Formula & Symmetry & System & expt. & Functional & Computed smallest direct gap [eV] \\
\hline
alpha-GeSe & Pnma & (100) in-plane biaxial strain of -0.8% & unstrained GeSe (Pnma): smallest direct gap 1.15 eV (single crystal, room-temperature absorption) & HSE06@PBE & 1.283 \\
GaN & - & (0001) in-plane biaxial strain of -2% & unstrained GaN (P63mc): band gap 3.39 eV (bulk) & GW (G0W0@PBE) & 2.969 \\
Ba$_{2}$O$_{9}$SrZr$_{3}$ & Cmmm & - & - & DFT (PBE) & 3.491 \\
MgO$_{2}$Zn & R-3m & (0001) in-plane biaxial strain of +2% & MgO2Zn (alloy, P63mc): band gap 4.5 eV (film) & DFT (PBE) & 2.578 \\
GeN$_{8}$Si$_{5}$ & Pm & (010) plane strained biaxially by -3%, remaining dimensions unchanged & - & HSE06+D3(BJ) & 5.785 \\
CdPSe$_{3}$ & - & two-dimensional (2D) nanosheet, +2% in-plane biaxial strain & - & DFT (PBEsol) & 1.524 \\
GeO$_{8}$SiZr$_{2}$ & I-4 & (110) plane strained biaxially by +3%, remaining dimensions unchanged & - & DFT (PBE) & 3.799 \\
RbMg2AsSe & I-4m2 & on the lattice of RbCd2AsSe & - & r2SCAN0 & 2.308 \\
HfSe$_{2}$ & - & two-dimensional (2D) nanosheet, -0.5% in-plane biaxial strain & - & DFT (PBEsol) & 1.088 \\
InLiO$_{2}$ & R-3m & - & - & DFT (LDA) & 2.692 \\
HgPbSe$_{2}$ & P3m1 & - & - & r2SCAN0 & 2.008 \\
Cd3ZnTe2Se2 & Pm & -1.5% biaxial strain in the (001) plane & - & DFT (PBEsol) & 0.358 \\